Cs2CdZrO4 (I-4, #82) | r2SCAN meta-GGA | density 5.074 g/cm³ | mean distance to the nearest neighbour 2.273 Å | lattice constant a 6.355 Å | lattice constant c 8.647 Å | mean distance from the Cs site to its 4 nearest neighbours 3.074 Å
NdPdGa6 (P4/mmm, #123) | DFT (PBEsol) | density 7.576 g/cm³ | mean distance to the nearest neighbour 2.595 Å | lattice constant a 4.313 Å | lattice constant c 7.882 Å | mean distance from the Nd site to its 16 nearest neighbours 3.317 Å
TiPdSi (Pnma, #62) | DFT (PBEsol) | density 6.984 g/cm³ | mean distance to the nearest neighbour 2.471 Å | lattice constant a 6.284 Å | lattice constant b 3.752 Å | lattice constant c 7.356 Å | mean distance from the Pd site to its 12 nearest neighbours 2.732 Å [measured: a = 6.324, b = 3.779, c = 7.394 Å (quoted from experiment, on the paper's own axes)]
SnTe (P63/mmc, #194) | DFT (PBEsol) | density 5.237 g/cm³ | mean distance to the nearest neighbour 3.077 Å | lattice constant a 5.329 Å | lattice constant c 6.350 Å | shortest distance from Sn to another atom 3.077 Å [measured: SnTe (Fm-3m): density 6.45 g/cm³ (298 K)]
Zr2ZnN (P63/mmc) | r2SCAN meta-GGA | density 6.670 g/cm³ | mean distance to the nearest neighbour 2.434 Å | lattice constant a 3.280 Å | lattice constant c 13.99 Å | mean distance from the Zr site to its 3 nearest neighbours 2.262 Å
LiScAlBiO6 (R3) | r2SCAN meta-GGA | density 5.815 g/cm³ | mean distance to the nearest neighbour 1.971 Å | lattice constant a 5.239 Å | lattice constant c 13.84 Å | mean distance from Sc to its 6 nearest neighbours 2.126 Å | mean distance from Al to its 6 nearest neighbours 1.938 Å
CuAgZnSiTe4 (I-4, #82) | HSE06 hybrid DFT | density 5.649 g/cm³ | mean distance to the nearest neighbour 2.595 Å | lattice constant a 6.078 Å | lattice constant c 12.34 Å | mean distance from the Zn site to its 4 nearest neighbours 2.708 Å
Sr2ZnO2Br2 (C2/m) | r2SCAN meta-GGA | density 4.669 g/cm³ | mean distance to the nearest neighbour 2.365 Å | lattice constant a 11.49 Å | lattice constant b 4.016 Å | lattice constant c 7.864 Å | β of the conventional cell 122.1 °